Compound & Symmetry & Case & Theory & Calculated minimum direct band gap [eV] & experimental value \\
\hline
ordered Ga$_{1.5}$Al$_{0.5}$O$_{3}$ & Cm & +1.6% biaxial strain in the (001) plane, other dimensions held & HSE06@PBE & 4.303 & Ga1.5Al0.5O3 (alloy, monoclinic beta, C2/m): band gap = 5.15 eV (film, XPS energy loss onset) \\
ordered Al$_{0.25}$Ga$_{0.75}$P & Cm & - & PBE & 1.586 & - \\